ScInN2 in C2/m, +1.6% biaxial strain in the (001) plane by r²SCAN+rVV10 -> m$_h$* (harmonic average over directions) 0.566 m_e
ordered Ga$_{0.5}$Al$_{0.5}$As$_{0.25}$Sb$_{0.75}$ in R3m, -2.25% [0001] uniaxial strain, lateral dimensions fixed by r2SCAN meta-GGA -> m$_h$* (harmonic average over directions) 0.146 m_e
LiLaBi$_2$O$_7$ in I$\bar{4}$m2, [100], [001] shear strain component = +3.6% by DFT (PBE) -> strain energy per atom 1.299 meV/atom, shear stress 0.716 GPa
SnC in Fm-3m by DFT-LDA -> bulk modulus B$_0$ 154 GPa
A15 Nb$_3$Si, at 8 gigapascals by PET-OMAD-S (machine-learned potential) -> atomic volume 15.5 Å3/atom [experiment: Nb3Si (Pm-3m) at ambient pressure: volume 18.79 Å³/atom (diffraction)]
LiBeP in P4/nmm, biaxially strained by +1% in the (001) plane by PET-OMAD-S (machine-learned potential) -> strain energy per atom 1.292 meV/atom, average in-plane normal stress (+ tensile, − compressive) 1.622 GPa
anatase titanium dioxide, at 12 gigapascals by DFT (PBE) -> calculated energy gap 2.00 eV [experiment: TiO2 (anatase, I41/amd) at ambient pressure: band gap 3.2 eV (bulk value)]
NaTaS$_3$ in R3m, at 2 gigapascals by HSE06 hybrid DFT -> calculated energy gap 0.89 eV